Simulation summary

According to r2SCAN+D3(BJ)-ATM, LaScI2Br2 [No. 6] has an average volume per atom of 34.0 Å³ per atom. At the DFT-PBEsol level, Zr3CoGe2 [Pnma] shows an average volume per atom of 17.8 Å³ per atom. According to PET-OMat-S (machine-learned potential), Y6Ag4AlGa [No. 139] has an average volume per atom of 23.9 Å³ per atom. At the DFT-r2SCAN level, Li2GeS3 [Imm2] shows an average volume per atom of 20.1 Å³ per atom. At the DFT-r2SCAN level, Hf3Ag2 [No. 139] shows an average volume per atom of 19.9 Å³ per atom. According to CAM-B3LYP, CdHg6SeTeS5 [Cm] has an average volume per atom of 27.8 Å³ per atom. As measured, KLiSe (P4/nmm) has a volume of 24.62 Å³/atom (diffraction). According to DFT (LDA), KLiSe [No. 129] has an average volume per atom of 22.5 Å³ per atom. According to DFT-HSE06, Cs3RbKNaAs2 [P3m1] has an average volume per atom of 41.9 Å³ per atom. At the DFT-PBEsol level, AuSn4Sb2 [No. 12] shows an average volume per atom of 28.0 Å³ per atom. According to DFT-HSE06, Y2Ag2ZrTiS8 [No. 12] has an average volume per atom of 22.9 Å³ per atom. According to SevenNet-0 (machine-learned potential), MnFe8Pd3 [No. 47] has an average volume per atom of 12.9 Å³ per atom. At the DFT-PBEsol level, Mg3La3Cu3As2P4 [Cm] shows an average volume per atom of 20.6 Å³ per atom. At the MS0 level, CaPbTe2 [P4/mmm] shows an average volume per atom of 33.6 Å³ per atom. According to DFT-PBEsol, LiF2H [No. 166] has an average volume per atom of 8.4 Å³ per atom. According to DFT-PBEsol, AgCd2TlS4 [No. 121] has an average volume per atom of 24.8 Å³ per atom. As measured, Nb3In (Pm-3n) has a volume of 18.64 Å³/atom (diffraction). At the DFT-PBEsol level, A15 Nb3In shows an average volume per atom of 18.2 Å³ per atom. According to DFT-HSE06, Y3RhAgPdGa3 [No. 174] has an average volume per atom of 19.9 Å³ per atom. According to DFT-PBEsol, CuAgZnSnS4 [No. 4] has an average volume per atom of 20.9 Å³ per atom. According to DFT-HSE06, Ti2Ru3BiAs [No. 8] has an average volume per atom of 16.2 Å³ per atom. At the MACE-MPA-0 (machine-learned potential) level, Zr6Ti12O [No. 166] shows an average volume per atom of 18.5 Å³ per atom. According to DFT-r2SCAN, Ni5SiAs [No. 123] has an average volume per atom of 11.6 Å³ per atom. According to vdW-DF-cx, BaPtO3 [C2/m] has an average volume per atom of 15.3 Å³ per atom. Experiment gives NbPd3 (I4/mmm) a volume of 14.90 Å³/atom (diffraction). At the DFT (LDA) level, NbPd3 [No. 194] shows an average volume per atom of 14.7 Å³ per atom. According to PET-OMat-S (machine-learned potential), SrAg2GeSi [No. 107] has an average volume per atom of 21.3 Å³ per atom.